Simulation summary

Experimentally, BrRb (Fm-3m) has a volume of 40.65 Å³/atom (diffraction). With PBE, we obtain for rock-salt BrRb a mean atomic volume of 43.2 Å3/atom.

With MACE-MPA-0 (machine-learned potential), we obtain for ordered Si₁.₅Ge₀.₅C (space group I-4m2) a mean atomic volume of 13.3 Å3/atom.

With MACE-MPA-0 (machine-learned potential), we obtain for InLi₃ (space group Fm-3m) a mean atomic volume of 18.8 Å3/atom.

As measured, Fe (Fm-3m) has a volume of 11.58 Å³/atom (diffraction). Calculations on Fe (space group Fm-3m) with r2SCAN (remark: doubtful) yield a mean atomic volume of 9.9 Å3/atom.

Calculations on AlGa₂O₆Sc (space group R3) with PBEsol yield a mean atomic volume of 10.0 Å3/atom.

Calculations on ilmenite CdO₃Sn (space group R-3) with PBEsol yield a mean atomic volume of 12.9 Å3/atom.

Calculations on Cu₃InO₆Y₂ (space group C2/m) with PBEsol yield a mean atomic volume of 14.7 Å3/atom.

Calculations on Na2LiAg2F5 (space group Imm2) with SevenNet-0 (machine-learned potential) yield a mean atomic volume of 13.6 Å3/atom.

Calculations on Co₂Ni₉Pt (space group P-3m1) with EAM (force field) yield a mean atomic volume of 11.1 Å3/atom.

Measurements on Bi (R-3m) find a volume of 35.38 Å³/atom (diffraction). Calculations on simple cubic Bi with PET-OMat-S (machine-learned potential) yield a mean atomic volume of 35.3 Å3/atom.

Calculations on NbO₄Ti (space group Imm2) with PBEsol yield a mean atomic volume of 17.9 Å3/atom.

Calculations on LiSr3IrO6 (space group R-3c) with PBEsol yield a mean atomic volume of 13.3 Å3/atom.

With PET-OMAD-S (machine-learned potential), we obtain for S₄SnTi (space group F222) a mean atomic volume of 23.8 Å3/atom.

Calculations on Ge₂N₄O₂SiTi (space group P1) with SevenNet-0 (machine-learned potential) yield a mean atomic volume of 14.3 Å3/atom.

With PET-OMat-S (machine-learned potential), we obtain for ordered Sn₀.₃₇₅Ge₀.₁₂₅Si₀.₅C (space group R3m) a mean atomic volume of 12.9 Å3/atom.

Calculations on Al3InGaAs5 (space group Pm) with PBEsol yield a mean atomic volume of 23.8 Å3/atom.